First-principles data

LiLa3 (space group Pm-3m) | GGA-PBE | ΔH_f 0.1 eV per atom
rhombohedral barium titanate, at a pressure of 2.5 GPa | HSE06 | computed E_gap 3.6 eV [expt.: BaTiO3 (perovskite): band gap = 3.2 eV (approximate, undoped)]
zinc-blende CdTe (space group F-43m), -3% uniaxial strain along [001] | GGA-PBEsol | hole conductivity effective mass (directional harmonic mean) 0.126 m0 | G_VRH 13.88 GPa | Young's modulus (Voigt–Reuss–Hill average) 37.57 GPa | E_strained − E_unstrained 2.256 meV atom⁻¹ | longitudinal stress in uniaxial tension (+) or compression (−) -0.659 GPa [expt.: unstrained CdTe (F-43m): hole mass = 0.72 m_e, shear modulus = 14.2 GPa; unstrained CdTe (zincblende, F-43m): Young's modulus = 37 GPa]
Ti2CuGa (space group I4/mmm) | GGA-PBEsol | volume 14 Å³/atom
Sn3Ge5 (space group P-43m) | WC (remark: doubtful: it includes the strain energy of another functional's geometry) | enthalpy of mixing ΔH_mix with respect to pure Fd-3m germanium and Fd-3m tin 29.24 meV atom⁻¹
TiHfCN (space group P3m1) | PET-MAD-S 1.6 (machine-learned potential) | incompressibility 235 GPa
γ-TiAl (space group P4/mmm), at 6 GPa | EAM (force field) | volume 16 Å³/atom
TaW (space group Pm-3m), SL with (m, n) = (1, 1) | r²SCAN | DOS within ~0.4 eV of E_F 0.675 states/eV per atom | direction-averaged Drude plasma frequency 8.086 eV | orientationally averaged ρλ figure of merit 6.138 10⁻¹⁶ Ω m²
GaAl2N3 (space group I4/mmm), -1.5% isotropic strain within the (100) plane | GGA-PBEsol | computed direct gap E_g,dir 3.395 eV [expt.: GaAl2N3 (alloy, P63mc): band gap = 4.87 eV (film, optical transmittance and reflectance)]
zinc blende cadmium selenide, +2.4% isotropic strain within the (001) plane | PET-MAD-S 1.6 (machine-learned potential) | lattice thermal conductivity (κ_xx + κ_yy + κ_zz)/3 at 300 K 8.990 W m-1 K-1 | basal-plane (⊥ c) lattice thermal conductivity at T = 300 K 9.197 W m-1 K-1 | lattice thermal conductivity parallel to c (300 K) 8.576 W m-1 K-1 | average κ_L at 300 K (isotopically pure) 9.229 W m-1 K-1 [expt.: CdSe (hexagonal, P63mc): thermal conductivity = 6.9 W/(m K) (single crystal, along c, undoped); unstrained CdSe (hexagonal, P63mc): thermal conductivity = 0.09 W/(cm K); unstrained CdSe (hexagonal, point group 6mm, P63mc): thermal conductivity = 6.2 W/(m K) (single crystal, in the basal plane, 293 K)]
Au2S (gold(I) sulfide) (space group Pn-3m) | rSCAN | effective mass of electrons 0.26 m0
CaMg2Sb2 (space group P-3m1), -1% isotropic strain within the (0001) plane | LDA | hole conductivity effective mass (directional harmonic mean) 0.211 m0 | E_strained − E_unstrained 1.924 meV atom⁻¹ | average in-plane stress (tensile positive) -1.101 GPa